Calculated properties

* Sr2ZrSnO6 (Fm-3m): GGA-PBEsol energy of formation -2.83 eV/atom
* ordered MgS₀.₅Se₀.₅ (P3m1, trigonal): r2SCANh calculated smallest direct gap 4.094 eV
* MgBi₂O₆ (magnesium bismuth oxide) (P-31m, trigonal): GGA-PBEsol (remark: without LO-TO splitting) top optical phonon 550 cm-1
* AgAuS (P1), P1 order with 62% unlike pairs: rev-vdW-DF2 hole mass (harmonic mean over directions) 0.378 m_e
* Ru₂CoNiAl₄ intermetallic (I-4m2, tetragonal): vdW-DF2 calculated band gap 0.00 eV
* C2H8FN4O4P (Cc): PBEsol+D3 mean electron mass 3.78 m_e
* Pt₆Ag₂Zn intermetallic (Fmmm, orthorhombic), +2.4% isotropic strain within the (001) plane: HSE volume 15.7 Å³/atom
* Cs2KHSe2O8 (C2/m): HSE mean electron mass 0.51 m_e
* Sc4IrCoPt2 (R-3m), on the lattice of Sc4IrCoNi2: GGA-PBEsol mean distance to the nearest neighbour 2.675 Å, mean distance from the Pt site to its 8 nearest neighbours 2.709 Å
* Mo₂V₂C₃ (molybdenum vanadium carbide) (R3m, rhombohedral), at p = 16 GPa: r²SCAN volume 10.0 Å³/atom
* rock-salt uranium arsenide: HSE (remark: doubtful) energy relative to the Pm-3m structure -254.5 meV/atom
* Y₂ZnSnN₄ (yttrium zinc tin nitride) (Pm, monoclinic): PET-OMAD-S (machine-learned potential) bulk modulus 92 GPa
* Cu6Hf2TaAs6 (P-31m): AM05 density of states within about 0.4 eV of the Fermi level 0.356 states/eV per atom
* Mn₂GeSe₄ (I-42m, tetragonal): LDA mean electron mass 0.87 m_e
* Sn₃TiSSe₇ (Pm, monoclinic), -2.4% isotropic strain within the (001) plane: MGGAC density of states within about 0.4 eV of the Fermi level 0.184 states/eV per atom
* C7H9NO2S (P1): DD-r2SCANH calculated smallest direct gap 6.981 eV
* RbNa2MnO4 (I-4): GGA-PBEsol largest spin moment on one atom 1.592 μB
* Ni6CuAgAl4 (I4/mmm): GGA-PBEsol density of states within about 0.4 eV of the Fermi level 0.491 states/eV per atom, shear modulus (Hill average) 51.82 GPa, Young's modulus (Hill average) 141.4 GPa, elastic constant C11 290.3 GPa, elastic constant C12 61.40 GPa, elastic constant C13 167.3 GPa
* Ru₃AgCu₄ intermetallic (P2/m, monoclinic): PET-OMat-S (machine-learned potential) (remark: without LO-TO splitting) top optical phonon 257 cm-1
* gallium(III) sulfide (R-3m, rhombohedral), at p = 4.5 GPa: r2SCAN+D3(BJ) (remark: doubtful: the gap is so narrow that the bands may be crossed or inverted) calculated smallest direct gap 0.852 eV; vs measured: Ga2S3 (monoclinic, Cc) at ambient pressure: band gap = 3.05 eV (single crystal, 300 K, thermoreflectance)
* NiLaO₆I (P312, trigonal): mBEEF net moment 0.22 μB/atom
* ordered Si₀.₅Ge₁.₅N₂O (P1, triclinic), +1.5% isotropic strain within the (001) plane: GGA-PBEsol (remark: doubtful: two programs disagree under PBEsol) energy relative to the unstrained cell 3.911 meV/atom
* ErTi2Ga4 (I4/mmm): MACE-MPA-0 (machine-learned potential) volume 17.3 Å³/atom; vs measured: volume = 17.57 Å³/atom (diffraction)
* C₁₄H₁₀P₄ (P-1, triclinic): r2SCAN+D3(BJ) volume 11.8 Å³/atom
* PdNiCu₃ intermetallic (C2/c, monoclinic): GGA-PBEsol energy of formation -0.02 eV/atom
* ordered ZrRhGa₀.₅Al₀.₅ (P-6m2, hexagonal): HSE energy of formation -0.93 eV/atom
* moganite (silica), +0.8% isotropic strain within the (010) plane: r²SCAN hole mass (harmonic mean over directions) 3.120 m_e, energy relative to the unstrained cell 0.117 meV/atom, mean in-plane stress, positive in tension 0.687 GPa
* SnTiTeS₃, 2D slab: LDA density of states within about 0.2 eV of the Fermi level 0.218 states/eV per atom
* Nb5Pt2 (I4/mmm): rMS-RPBEl density of states within about 0.2 eV of the Fermi level 0.913 states/eV per atom
* YCo₂In intermetallic (Pmma, orthorhombic): PET-OMat-S (machine-learned potential) volume 17.9 Å³/atom
* SrSiVSbO₈ (P3, trigonal): HSE mean electron mass 0.76 m_e
* Pt₅SnP (platinum tin phosphide) (P4/mmm, tetragonal): HSE calculated band gap 0.00 eV